CoBiO (space group R-3m)
functional: r2SCAN meta-GGA
net magnetization: 0.91 μ_B/atom

PtMn (space group P4/mmm)
functional: WC
net magnetization: 0.00 μ_B/atom

Mn2AlB2 MAB phase, ε_biax = -2.4% in the (100) plane
functional: HISS
net magnetization: 0.28 μ_B/atom

CdIrF6 (space group R-3)
functional: r2SCAN meta-GGA
net magnetization: 0.12 μ_B/atom

sodium chromium selenide NaCrSe2 (space group P-3m1)
functional: PBEsol+U+SOC
net magnetization: 0.75 μ_B/atom
measured: NaCrSe2 (R-3m): saturation moment per atom 0.75 μB (single crystal, in a saturating field, 2 K, SQUID magnetometry)

rhombohedral BiFeO3, ε_biax = +2% in the (11-20) plane
functional: r2SCAN meta-GGA
net magnetization: 0.00 μ_B/atom
measured: BiFeO3 (perovskite): saturation moment per atom 0.01 μB (in a saturating field, 5 K, weak ferromagnetism of canted antiferromagnet, epitaxial film, SQUID magnetometry)

vanadium molybdenum sulfide V2MoS6 (space group P-1), same cell size and shape as V2MoSe6
functional: r²SCAN+rVV10
net magnetization: 0.20 μ_B/atom

intermetallic Co3Ni3Sn2 (space group Pm)
functional: HSE06 hybrid DFT
net magnetization: 0.72 μ_B/atom

magnesium iron tantalum nitride Mg2FeTaN4 (space group P2/m)
functional: BEEF-vdW
remark: not the ground state
net magnetization: 0.00 μ_B/atom

B19 TiAu (space group Pmma)
functional: LDA (VWN)
net magnetization: 0.22 μ_B/atom

iron palladium selenide FePd2Se2 (space group Ibam), uniaxial [010] strain of -2.4%, laterally clamped
functional: r2SCAN meta-GGA
net magnetization: 0.47 μ_B/atom

vanadium molybdenum selenide V2MoSe6 (space group P-6m2)
functional: SOGGA
net magnetization: 0.18 μ_B/atom

chromium titanium tungsten nitride Cr2TiW2N5 (space group P3m1), 5% unlike-species pairs, P3m1 ordering
functional: BEEF-vdW
remark: doubtful
net magnetization: 0.00 μ_B/atom

intermetallic V2Fe2Co3 (space group R3m), same cell size and shape as Mn2Fe2Co3
functional: r2SCAN meta-GGA
net magnetization: 1.60 μ_B/atom

Lu2Os2O7 (space group Fd-3m)
functional: DFT-LDA
net magnetization: 0.06 μ_B/atom

rosiaite-type NiSb2O6 (space group P-31m), at 6 GPa
functional: revTPSS
net magnetization: 0.22 μ_B/atom

Fe2Ni (space group Immm), +2% biaxial strain in the (010) plane, other dimensions held
functional: r2SCAN meta-GGA
remark: doubtful: it relaxed to a cell whose proportions differ from the given one's by over 8%
net magnetization: 2.19 μ_B/atom

iron silicide Fe5Si (space group P-62m)
functional: BLYP
net magnetization: 1.91 μ_B/atom

Cr3Fe5 (space group Cmmm)
functional: DFT (PBEsol)
remark: doubtful
net magnetization: 0.39 μ_B/atom

intermetallic Fe4Ir2GaSn (space group P-4m2)
functional: HSEsol
net magnetization: 1.55 μ_B/atom

intermetallic CrAu6In (space group P4/mmm), alternating spin-up and spin-down (001) planes
functional: DFT (PBEsol)
net magnetization: 0.00 μ_B/atom

Ruddlesden–Popper Sr4V3O10
functional: mBEEF
remark: not the ground state
net magnetization: 0.18 μ_B/atom

tetragonal MoO2, ε_biax = +0.75% in the (110) plane
functional: TM
net magnetization: 0.67 μ_B/atom

Rb2MgMnF6 (space group P4/mmm)
functional: r2SCAN meta-GGA
remark: not the ground state
net magnetization: 0.50 μ_B/atom